First-principles data

GeSnO₄ (space group P2₁/c) | PET-MAD-S 1.6 (machine-learned potential) | lowest optical-branch frequency at the BZ center (negative for an imaginary mode) 140.3 cm⁻¹
lead titanium tin oxide Pb₂TiSnO₆ (space group Pmm2) | TPSS | computed smallest direct gap 1.997 eV
TaSbO₅ (space group P2/m) | DFT-HSE06 | computed smallest direct gap 3.211 eV
copper gallium chloride CuGaCl₄ (space group Cmmm) | DFT-PBEsol | cell volume per atom 20.5 A^3/atom; vs measured: CuGaCl4 (P-42c): volume 24.90 Å³/atom (288 K, diffraction)
SiWO₅ (space group Pm), +1.5% biaxial strain in the (001) plane, other dimensions held | GLLB-SC (remark: doubtful) | hole effective mass (harmonic mean over directions) 4.902 m₀
copper indium gallium oxide Cu₂InGaO₄ (space group P-6m2), +0.75% uniaxial strain along [0001] | DFT-PBE | lowest optical-branch frequency at the BZ center (negative for an imaginary mode) 28.37 cm⁻¹
lanthanum iron aluminum oxide La₂FeAlO₆ (space group I4/m) | PET-OMat-S (machine-learned potential) | lowest optical-branch frequency at the BZ center (negative for an imaginary mode) -71.71 cm⁻¹
lithium scandium bromide LiScBr₄ (space group Cmmm) | DFT (LDA) | ΔH_f -1.96 eV per atom
niobium tungsten sulfide NbWS₄ (space group P-6m2) | PBE+D3(BJ) | lowest optical-branch frequency at the BZ center (negative for an imaginary mode) 27.86 cm⁻¹
diplatinum silicide (space group Pnma), on the lattice of Ni2Si | DFT-PBEsol | average nearest-neighbor distance 2.271 Å | avg. NN distance at the Pt site (13 neighbors) 2.528 Å
lithium scandium aluminum oxide Li₂ScAlO₄ (space group P-3m1) | SevenNet-0 (machine-learned potential) | cell volume per atom 11.4 A^3/atom
Ge3Si (space group P-3m1) | DFT-HSE06 | computed electronic band gap 0.72 eV
Sc₂O₂Te (space group I4/mmm) | MACE-MPA-0 (machine-learned potential) | lowest optical-branch frequency at the BZ center (negative for an imaginary mode) 47.58 cm⁻¹
Ga₄TeSeS₂ (space group P3m1) | PBE+D3(BJ) | a 3.776 Å | length of lattice vector c 15.85 Å | theoretical density 4.665 g/cm^3 | average nearest-neighbor distance 2.451 Å
zinc-blende aluminium arsenide (space group F-43m) | LAK | total energy per atom referenced to the wurtzite (B4) structure -10.11 meV per atom
VZrSe4, sheet, +3.6% biaxial strain in its plane | DFT-PBEsol | net spin moment 0.18 Bohr magnetons per atom
ThPd intermetallic (space group Pnma), +1% biaxial strain in the (001) plane | DFT-r2SCAN | a 7.380 Å | unit-cell parameter b 4.620 Å | length of lattice vector c 5.757 Å | theoretical density 11.45 g/cm^3 | average nearest-neighbor distance 2.975 Å | minimum first-shell distance around Th 2.992 Å; vs measured: ThPd (Pnma): a = 7.249, b = 4.571, c = 5.856 Å (diffraction, on the paper's own axes)
lithium iron cobalt phosphide Li₂FeCoP₂ (space group P-4m2), -0.5% biaxial strain in the (001) plane | r²SCAN+rVV10 (remark: doubtful: the average over energy may be far from the value at the Fermi level itself, and can even change the other way) | near-Fermi-level density of states (DOS, window half-width ≈ 0.2 eV) 0.218 states/eV per atom
hafnium zirconate (space group C2/m), C2/m order with 75% unlike pairs | PET-OMAD-S (machine-learned potential) | cell volume per atom 14.0 A^3/atom
rubidium palladium fluoride Rb₂PdF₆ (space group Fm-3m), -1% biaxial strain in the (001) plane | DFT-PBEsol | ε_s 5.6
In8P7As (space group R3), -3.6% uniaxial strain along [0001] | DFT-r2SCAN | a 10.37 Å | length of lattice vector c 12.10 Å | theoretical density 5.354 g/cm^3 | average nearest-neighbor distance 2.533 Å | minimum first-shell distance around As 2.583 Å | first-shell As bond distance (max.) 2.676 Å
cubic hafnium dioxide (space group Fm-3m) | DFT-PBE (remark: doubtful: it includes the strain energy of another functional's geometry) | ΔH_f -3.37 eV per atom; vs measured: HfO2 (phase not stated): formation enthalpy -271.1 kcal/mol (298 K)
calcite-type cadmium(II) carbonate, +1.5% biaxial strain in the (10-10) plane | DFT-PBE | cell volume per atom 12.3 A^3/atom; vs measured: unstrained CdCO3 (R-3c): volume 11.39 Å³/atom (diffraction)
sulphur (space group C2/m) | MS2 (remark: doubtful) | near-Fermi-level density of states (DOS, window half-width ≈ 0.2 eV) 0.323 states/eV per atom